orthorhombic SrRh₂Sn₂ (Cmme), substitutional antimony impurity at the tin site (5-fold site), sublattice concentration 1/12 / N12 (remark: doubtful: it includes the strain energy of another functional's geometry) / substitutional energy: -0.29 eV
monoclinic ordered In₀.₂₅Al₀.₇₅P₀.₂₅As₀.₇₅ (Pm) / DD-RSH-CAM / calculated max. energy gap near E_F: 2.152 eV / calculated energy separation between the highest filled and lowest empty states: 2.152 eV
orthorhombic carborundum (Cmc2₁) / PET-OMat-S (machine-learned potential) / volume per atom: 10.5 A^3/atom [experimental value: volume = 10.35 Å³/atom (292 K, diffraction)]
CuTiGe (P63mc), (11-20) surface, 4.1 Å film / r²SCAN+SOC / density of electronic states g(E) within roughly 0.2 eV on either side of the Fermi level: 0.883 states/eV per atom